rhombohedral MgCdSe2 (R3m, #160) | HSE06@PBE | calculated energy gap: 2.18 eV
tetragonal KAlGe (P4/nmm, #129) | r2SCAN | calculated energy gap: 0.00 eV
rock-salt muriate of potash, at 4 GPa | PBE0@PBE | calculated energy gap: 7.92 eV; vs lab value: KCl (Fm-3m) at ambient pressure: band gap = 8.7 eV
tetragonal indium metal (I4/mmm, #139), +3% uniaxial strain along [100] | PBE | calculated energy gap: 0.00 eV; vs lab value: unstrained In (I4/mmm): band gap = 0 eV (a metal, no gap)